DFT results

r²SCAN gives Na3Ce2TiS6 (space group C2/m) a volume of 22.9 Å³ per atom.
r2SCAN+rVV10 gives LiCaBr3 (space group P2_1/m, No. 11) a volume of 28.9 Å³ per atom.
r²SCAN predicts that LaFeGe3 (space group Cmmm, No. 65) has a volume of 20.2 Å³ per atom. In experiments on LaFeGe3 (I4mm), the volume is 19.01 Å³/atom (295 K, diffraction).
r²SCAN predicts that Ca2Pt2O7 (space group Fd-3m) has a volume of 12.1 Å³ per atom.
r²SCAN predicts that La8Zn2In (space group C2/m, No. 12) has a volume of 31.8 Å³ per atom.
r²SCAN predicts that YPd3As2 (space group P-3m1, No. 164) has a volume of 17.5 Å³ per atom.
r²SCAN predicts that Rb2Al2O(OH)6 (space group Aea2, No. 41) has a volume of 11.9 Å³ per atom.
r2SCAN+U gives double perovskite Sr2NiIrO6 (space group P2_1/c, No. 14) a volume of 12.2 Å³ per atom.
r²SCAN gives Be4H7Cl (space group Pmn2_1, No. 31) a volume of 9.7 Å³ per atom.
r²SCAN predicts that Li3SmTb2S6 (space group C2/m, No. 12) has a volume of 20.9 Å³ per atom.
r²SCAN gives La2Pd6Ge3 (space group P-62m, No. 189) a volume of 19.4 Å³ per atom.
r2SCAN+rVV10 gives NaSnSbTe3 (space group P3m1, No. 156) a volume of 31.5 Å³ per atom.
r²SCAN predicts that Ca2Ir3Ga9 (space group C2/c, No. 15) has a volume of 16.8 Å³ per atom.
r²SCAN predicts that Y5MgCu4 (space group P4/mmm, No. 123) has a volume of 22.2 Å³ per atom.
r²SCAN predicts that BaHfWN4 (space group P2_1/m, No. 11) has a volume of 16.9 Å³ per atom.
r2SCAN+rVV10 predicts that Tl3BrCl2 (space group Immm) has a volume of 33.5 Å³ per atom.
r²SCAN predicts that WMoGe4 (space group P4/mmm, No. 123) has a volume of 15.1 Å³ per atom.
r²SCAN gives YFeSn3 (space group Cmmm, No. 65) a volume of 24.1 Å³ per atom.
r²SCAN gives Sr2Zn5Si (space group Cmcm, No. 63) a volume of 20.9 Å³ per atom.
r²SCAN gives RhPd2 (space group I4/mmm) a volume of 14.7 Å³ per atom.
r²SCAN predicts that CaTeO4 (space group I4_1/a, No. 88) has a volume of 13.2 Å³ per atom. Experiment gives CaTeO4 (Pna21) a volume of 16.87 Å³/atom (293 K, diffraction).
r²SCAN gives half-Heusler HfCoBi (space group F-43m, No. 216) a volume of 19.4 Å³ per atom.
r²SCAN gives La2Cu4AlSn3 (space group P-4m2, No. 115) a volume of 20.6 Å³ per atom.
r²SCAN predicts that YAg3Zn2 (space group P6_3/mmc, No. 194) has a volume of 18.6 Å³ per atom.